Calculated properties

In experiments on unstrained MgTe (P63mc), the volume is 32.42 Å³/atom (diffraction). Within PBEsol, magnesium telluride (Fm-3m, #225) (+0.5% biaxial strain in the (001) plane) is found to have a cell volume per atom of 25.9 Å^3/atom. In experiments on SiC (P63mc), the formation enthalpy is -66.6 kJ/mol (4H). Within PBEsol, 4H-silicon carbide (P63mc, #186) (started as P63mc (form 1)) is found to have an E_f of -0.26 eV per atom. Within HSE06@PBE, an atomically thin sheet of W3S4Se2 is found to have a computed direct band gap of 2.451 eV. Within MACE-MPA-0 (machine-learned potential), NbCrN2 (P4/mmm, #123) is found to have a cell volume per atom of 10.0 Å^3/atom. PbSi5N8 (R-3m, #166) was studied in HSE06@PBE, where its computed band-gap energy equals 2.15 eV. lead metastannate (Pm-3m, #221) (on the lattice of PbTiO3) was studied in PBE, where its isotropic Poisson ratio (VRH) equals 0.292, its longitudinal acoustic velocity (polycrystalline average) equals 6.232 km s⁻¹, its isotropic aggregate VS equals 3.380 km s⁻¹ and its Debye temperature from elastic constants equals 483.7 K. Within HSE06@PBE, Na5Cl3I2 (C2/m, #12) (+1% biaxial strain in the (001) plane, other dimensions held) is found to have a computed band-gap energy of 4.35 eV. Within PBEsol, Al2AsSb (P3m1) is found to have a bulk elastic modulus of 61 GPa. V2WMoS8 (P-6m2) was studied in r2SCAN+rVV10, where its D(E) averaged from about 0.4 eV below to about 0.4 eV above EF equals 0.157 states/eV per atom, its spin polarization near EF equals -36.59 % and its maximum local spin moment equals 0.995 μ_B. Within SCAN, Cd4SSe2Te (Pm, #6) (+2% biaxial strain in the (001) plane) is found to have an electron effective mass m* of 0.09 m₀. Experimentally, unstrained BAs (zincblende, F-43m) has a density of 5.22 g/cm³ (300 K). Within r2SCAN+rVV10, boron arsenide (P63/mmc, #194) (+1% biaxial strain in the (0001) plane) is found to have a unit-cell parameter a of 3.401 Å, a c of 7.516 Å, a density of 3.780 g/cm3, a nearest-neighbor distance averaged over all atoms of 1.964 Å, a shortest B–neighbor distance in the first coordination shell of 1.964 Å and a distance from boron to the furthest atom in its first coordination sphere of 1.964 Å. Within PET-OMat-S (machine-learned potential), FeB-type titanium monosilicide (-1% uniaxial strain along [010]) is found to have a strain energy per atom of 0.917 meV atom⁻¹ and a uniaxial stress (tension positive) of -1.903 GPa. When Bi (R-3m) is measured, the bulk modulus is 31.5 GPa (300 K). simple cubic bismuth was studied in PET-OMAD-S (machine-learned potential), where its bulk elastic modulus equals 46 GPa. TaAu3S2Te2 (Cmm2, #35) (-0.8% biaxial strain in the (010) plane) was studied in r2SCAN, where its unit-cell parameter a equals 8.315 Å, its b-axis length equals 8.963 Å, its c equals 6.025 Å, its density equals 8.070 g/cm3, its nearest-neighbor distance averaged over all atoms equals 2.489 Å and its shortest Te–neighbor distance in the first coordination shell equals 2.676 Å. Within PBEsol, galena (PbS) (Fm-3m) (-1.2% uniaxial strain along [001]) is found to have a frequency of the lowest Γ-point optical mode (negative values denote imaginary frequencies) of 75.20 1/cm. WP (P63/mmc) (at 2.5 GPa, started as NiAs type) was studied in r2SCAN (remark: doubtful: it includes the strain energy of another functional's geometry), where its enthalpy per atom referenced to the WC-type polymorph equals 73.06 meV atom⁻¹. Within r2SCAN, CuHf3 (Pm-3m, #221) is found to have an E_f of 0.13 eV per atom. Within LDA+U, MnGeS2 (C2/m, #12) (-1% biaxial strain in the (001) plane) is found to have a net spin moment of 0.00 μB per atom. Ni3Pd (P4/mmm, #123) was studied in PET-OMat-S (machine-learned potential), where its elastic modulus C44 equals 114.1 GPa, its isotropic Poisson ratio (VRH) equals 0.324, its longitudinal acoustic velocity (polycrystalline average) equals 5.475 km s⁻¹, its isotropic aggregate VS equals 2.793 km s⁻¹ and its Debye temperature from elastic constants equals 407.1 K. Within MS2, Ir3W (Pm-3m, #221) is found to have a D(E) averaged from about 0.2 eV below to about 0.2 eV above EF of 0.666 states/eV per atom and an average electron speed at the Fermi level of 4.811 10⁵ m/s. NbRu2Al (P4/mmm) was studied in LDA, where its unit-cell parameter a equals 3.062 Å, its c equals 6.024 Å, its density equals 9.470 g/cm3, its nearest-neighbor distance averaged over all atoms equals 2.626 Å, its shortest Al–neighbor distance in the first coordination shell equals 2.615 Å and its distance from aluminum to the furthest atom in its first coordination sphere equals 2.615 Å. In4Sb3P (P-43m, #215) was studied in MACE-MPA-0+D3(BJ) (machine-learned potential), where its cell volume per atom equals 32.3 Å^3/atom. Within SevenNet-l3i5 (machine-learned potential), Mg3ZnO4 (Pm-3m) is found to have a cell volume per atom of 9.8 Å^3/atom. delta′-niobium mononitride (P63/mmc, #194) (-1% biaxial strain in the (0001) plane) was studied in PET-OMat-S (machine-learned potential) (remark: without LO-TO splitting), where its ω_max(Γ) equals 649 1/cm.